Computed values

According to PBEsol, Pb5OS4 (I4/mmm, No. 139) has a lattice constant a of 4.101 Å, a lattice constant c of 28.60 Å, a density of 8.150 g/cm³ and a mean distance to the nearest neighbour of 2.770 Å.
At the r2SCAN level, ordered Cd0.5Zn0.5S (R3m, No. 160) shows a volume of 22 Å³/atom.
According to r2SCAN, BaSrZr2O6 (Imm2) (at 20 GPa) (remark: doubtful) has a lattice constant b of 7.976 Å and a lattice constant c of 5.746 Å.
At the PBE+D3 level, CuCNSe (R3m, No. 160) (on the lattice of CuCNS) shows a hole mass (harmonic mean over directions) of 0.404 m_e.
At the MACE-MPA-0 (machine-learned potential) level, Fe3Co4Pt5 (Pmmm, No. 47) shows a volume of 13 Å³/atom.
According to HSE06, γ-GeTe has a theoretical band gap of 0.6 eV. Experimentally, GeTe (R3m) has an optical gap of 0.8 eV (crystalline, approximate absorption edge, probably Burstein-shifted above the true gap).
At the r2SCAN level, PbSi7C8 (P3m1, No. 156) shows an energy of formation of 0.0 eV/atom.
At the HSE06 level, hexagonal CsMgCl3 shows a theoretical smallest direct gap of 6.484 eV. Measurements on CsMgCl3 (P63/mmc) find a band gap of 8.5 eV.
At the HSE06 level, NbV3O8 (Cm) (no spin) shows a theoretical band gap of 0.0 eV.
According to PBE, L10 PtZn (P4/mmm, No. 123) (-2% biaxial strain in the (001) plane) has a lattice constant a of 2.819 Å, a lattice constant c of 3.632 Å, a density of 14.98 g/cm³, a mean distance to the nearest neighbour of 2.697 Å, a shortest distance from Pt to its first shell of neighbours of 2.697 Å and a longest distance from Pt to its first shell of neighbours of 2.819 Å. In the lab, unstrained PtZn (P4/mmm) shows a = 2.864, c = 3.51 Å (diffraction).
At the PBEsol level, ZrNb6N7 (R-3m) shows a volume of 11 Å³/atom.
According to PBEsol, Ga2Al2Sb3P (P3m1) (-1.5% biaxial strain in the (0001) plane) has a strain normal to the (0001) plane of 0.724 %.
At the RPBE level, SrPbTi2O6 (P4/mmm, No. 123) (+2.4% biaxial strain in the (001) plane) (remark: doubtful) shows a hole mass (harmonic mean over directions) of 1.721 m_e.
According to LDA, ordered Ba0.5Ca0.5WS3 (P4/mmm, No. 123) (on the lattice of SrCaW2S6) (remark: doubtful) has a density of states within about 0.2 eV of the Fermi level of 0.324 states/eV per atom.
At the GFN1-xTB (tight binding) level, ordered W0.75Mo0.25Se2 (P-6m2, No. 187) (+1% biaxial strain in the (0001) plane) shows a mean electron mass of 1.01 m_e.
At the PBEsol level, In3P2As (P3m1) (-1% biaxial strain in the (0001) plane) shows an energy relative to the unstrained cell of 2.223 meV/atom and a mean in-plane stress, positive in tension of -1.353 GPa.
At the PET-OMAD-S (machine-learned potential) level, Sn3SSe5 (P3m1, No. 156) (remark: doubtful: it includes the strain energy of another functional's geometry) shows an energy of formation of -0.4 eV/atom.
At the PBE level, L12 Pt3Ag (Pm-3m) (remark: doubtful: it includes the strain energy of another functional's geometry) shows an energy of formation of 0.0 eV/atom.
At the PBEsol0 level, BiTaO4 (Cmmm, No. 65) (started as P2/m) shows a theoretical smallest direct gap of 3.498 eV. Experiment gives BiTaO4 (P-1) a band gap of 2.77 eV (powder, UV-visible diffuse reflectance).
According to r2SCAN, Hf2ZrNb2N5 (R-3m) has a density of states within about 0.2 eV of the Fermi level of 0.357 states/eV per atom.
According to PBE, InGaN2 (Cm) has a hole mass (harmonic mean over directions) of 0.193 m_e.
According to PBE, PtPd3Si4 (Amm2, No. 38) has a density of states within about 0.2 eV of the Fermi level of 0.211 states/eV per atom.
According to MACE-MPA-0 (machine-learned potential), Fe3RhN (Pm-3m) (-0.8% biaxial strain in the (111) plane) has an energy relative to the unstrained cell of 1.319 meV/atom and a mean in-plane stress, positive in tension of -2.342 GPa.
According to PBE+U, Ca2GdPt3As3 (I41md) has a net moment of 0.8 μB/atom.